{"compound": "Ga₃AsTe₃", "space_group": "Cm, no. 8", "method": "r2SCAN+rVV10", "bulk modulus [GPa]": 43}
{"compound": "Zr₂Rh₅Ge", "space_group": "Pbam, no. 55", "method": "r2SCAN", "bulk modulus [GPa]": 216}
{"compound": "CsNaTe", "space_group": "P4/nmm", "method": "r2SCAN+rVV10", "bulk modulus [GPa]": 18}
{"compound": "VW2Al", "space_group": "Ama2", "method": "r2SCAN", "bulk modulus [GPa]": 237}
{"compound": "Cs₂PoBr₆", "space_group": "Fm3̄m, no. 225", "method": "r2SCAN+rVV10", "bulk modulus [GPa]": 15}
{"compound": "ordered Hf₀.₅Ti₀.₅P", "space_group": "P6₃mc, no. 186", "method": "r2SCAN", "bulk modulus [GPa]": 146}
{"compound": "Ti2In5", "space_group": "P4/mbm", "method": "r2SCAN", "bulk modulus [GPa]": 80}
{"compound": "γ-GeSe", "space_group": "P63mc", "method": "r2SCAN+rVV10", "bulk modulus [GPa]": 33, "experiment": "GeSe (Pnma): bulk modulus 37.9 GPa"}
{"compound": "C₁₀H₁₅Br₂Cl₃O", "space_group": "P2₁, no. 4", "method": "r2SCAN+rVV10", "bulk modulus [GPa]": 12}
{"compound": "MgNb₃S₆", "space_group": "P6₃22, no. 182", "method": "r2SCAN", "bulk modulus [GPa]": 75}
{"compound": "Sr₃ScP₃", "space_group": "Pnma, no. 62", "method": "r2SCAN+rVV10", "bulk modulus [GPa]": 47}
{"compound": "TiWCo₄", "space_group": "F4̄3m, no. 216", "method": "r2SCAN", "bulk modulus [GPa]": 224}
{"compound": "GdNiGa₄", "space_group": "Cmcm, no. 63", "method": "r2SCAN", "bulk modulus [GPa]": 96}
{"compound": "manganese(III) oxide (Mn₂O₃)", "space_group": "R3̄, no. 148", "method": "r2SCAN+U", "bulk modulus [GPa]": 194, "experiment": "Mn2O3 (phase not stated): bulk modulus 169.1 GPa"}
{"compound": "Sc₃Co₂", "space_group": "C2/m, no. 12", "method": "r2SCAN", "bulk modulus [GPa]": 72}
{"compound": "Ca2Pt7ZnP3", "space_group": "I-4m2", "method": "r2SCAN", "bulk modulus [GPa]": 166}
{"compound": "AuSe₂", "space_group": "P2₁/m, no. 11", "method": "r2SCAN", "bulk modulus [GPa]": 30}
{"compound": "Nb₆AlSn", "space_group": "Amm2, no. 38", "method": "r2SCAN", "bulk modulus [GPa]": 166}
{"compound": "Rh₂NiGe", "space_group": "Fm3̄m, no. 225", "method": "r2SCAN", "bulk modulus [GPa]": 223}
{"compound": "ScNi₄P₃", "space_group": "P4/mmm, no. 123", "method": "r2SCAN", "bulk modulus [GPa]": 180}
{"compound": "nickel tetrachloroaluminate (NiAl₂Cl₈)", "space_group": "C2/c, no. 15", "method": "r2SCAN+U+rVV10", "bulk modulus [GPa]": 13}
{"compound": "Cu₃Zn₇", "space_group": "C2/m, no. 12", "method": "r2SCAN", "bulk modulus [GPa]": 120}
{"compound": "La₅MgRe₃O₁₆", "space_group": "P1̄, no. 2", "method": "r2SCAN", "bulk modulus [GPa]": 149}
{"compound": "Ba2B2O5", "space_group": "P21/c", "method": "r2SCAN", "bulk modulus [GPa]": 61}